| Compound | Space group | System | Method | Remark | Volume [Å3/atom] | expt. |
|---|---|---|---|---|---|---|
| layered perovskite Sr2MoO4 | I4/mmm | uniaxially strained by +2.4% along [100] | PET-OMat-S (machine-learned potential) | - | 15.0 | - |
| Ba2LaTi3O8 | P4/mmm | - | DFT (PBE) | - | 13.6 | - |
| CoNi4Al5 | P4/mmm | +0.5% uniaxial strain along [100] | DFT (PBEsol) | - | 11.7 | - |
| RbAu3Se2 | P-3m1 | uniaxially strained by -0.75% along [0001] | DFT (PBE) | - | 32.0 | unstrained RbAu3Se2 (P-3m1): volume 28.17 Å³/atom (diffraction) |
| moschelite (mercury(I) iodide) | - | - | MACE-MPA-0+D3(BJ) (machine-learned potential) | - | 36.3 | volume 35.39 Å³/atom (diffraction) |
| Ba3ZrTi2O9 | P4mm | uniaxially strained by +2% along [100] | MACE-MPA-0 (machine-learned potential) | - | 14.1 | - |
| Cu3S2 | P4mm | - | DFT (r2SCAN) | - | 15.1 | - |
| CsInCl2 | Cmcm | - | DFT (r2SCAN) | - | 35.7 | - |
| BaAl2HfO6 | I-42m | - | SevenNet-l3i5 (machine-learned potential) | - | 11.0 | - |
| ilmenite magnesium metatitanate | - | uniaxially strained by -1% along [11-20] | rigid-ion Morse (force field) | - | 10.5 | unstrained MgTiO3 (R-3): volume 10.25 Å³/atom (diffraction) |
| ordered Sn0.5Si0.5O2 | C2 | pressurized to 4 GPa | DFT (r2SCAN) | - | 15.1 | - |
| InAl2GaSe6 | Cm | - | SevenNet-0 (machine-learned potential) | doubtful: it relaxed to a cell whose proportions differ from the given one's by over 8% | 27.5 | - |